DFT results

1. Hf₂Co₂Sn [#127]: r²SCAN density ρ 11.65 g/cm^3, decomposition energy ΔE_d (compound minus competing phases) 33 meV/atom, cohesion energy 5.46 eV atom⁻¹, density of states at the Fermi level 0.24 per eV per atom
2. RbSbO₃ [#143]: r²SCAN calculated direct gap E_g^dir 3.10 eV
3. Zr₃Ni₂CuGa₃ [#189]: r²SCAN K_0 146 GPa
4. Lu₂YFe₃Al₃ [#166]: r²SCAN mean atomic volume 18 Å³/atom
5. BaMnF₄ (barium manganese fluoride) [#36]: r2SCAN+rVV10 site magnetic moment (max.) 4.15 μB, μ_0M 0.00 T, E(lowest non-FM order) − E(FM) -26 meV per magnetic atom; vs observed: ordered moment 4.8 μB (for Mn, neutron diffraction)
6. Ni₂MnCl₆ [#162]: r2SCAN+rVV10 site magnetic moment (max.) 4.41 μB, μ_0M 0.00 T, E(lowest non-FM order) − E(FM) -3 meV per magnetic atom
7. ScNbO [#129]: r²SCAN magnetic moment per atom 0.0 μB per atom
8. GdRh₂S [#63]: r²SCAN K_0 108 GPa
9. Sr2La2Fe4O11 [P4/mmm]: r²SCAN mean atomic volume 13 Å³/atom
10. DyNiGe₃ [#65]: r²SCAN density ρ 8.22 g/cm^3, decomposition energy ΔE_d (compound minus competing phases) -12 meV/atom, density of states at the Fermi level 0.25 per eV per atom
11. RbKAu₂Te₂ [#51]: r²SCAN formation energy per atom -0.8 eV atom⁻¹
12. NaYPb [#194]: r²SCAN magnetic moment per atom 0.0 μB per atom